Calculated properties

Al2BInP4 [R3m, No. 160] (at p = 16 GPa) was studied in GFN1-xTB (tight binding), where its volume equals 18 Å³ per atom.
Within SevenNet-l3i5 (machine-learned potential), CoSiTi [P4/nmm, No. 129] (at p = 5 GPa) is found to have a volume of 13 Å³ per atom.
MnRh [Pmma, No. 51] was studied in PET-OMat-S (machine-learned potential), where its volume equals 12 Å³ per atom. Measurements on MnRh (Pm-3m) find a volume of 14.10 Å³/atom (diffraction).
Within rVV10, Pt3S4Se2SnTe2 [Cm, No. 8] is found to have a volume of 23 Å³ per atom.
Within PBEsol, N4YZr3 [Pm-3m, No. 221] is found to have a volume of 12 Å³ per atom.
CN5Nb4V2 [P3m1, No. 156] was studied in r²SCAN, where its volume equals 10 Å³ per atom.
Within r²SCAN, cadmium tin arsenide (CdSnAs2) [P-4m2, No. 115] is found to have a volume of 28 Å³ per atom.
O4WZr [Imm2, No. 44] was studied in PBEsol, where its volume equals 20 Å³ per atom.
Within r²SCAN+D3(BJ)-ATM, AgCuGe2N2O2 [Pm, No. 6] is found to have a volume of 14 Å³ per atom.
Within PET-OMAD-S (machine-learned potential), vanadium aluminum carbide (V2AlC) [R-3m, No. 166] is found to have a volume of 12 Å³ per atom.
Within MACE-MPA-0 (machine-learned potential), Mo3Si2V3 [R32, No. 155] is found to have a volume of 14 Å³ per atom.
Ti2Mo [I4/mmm] was studied in r²SCAN+rVV10, where its volume equals 16 Å³ per atom.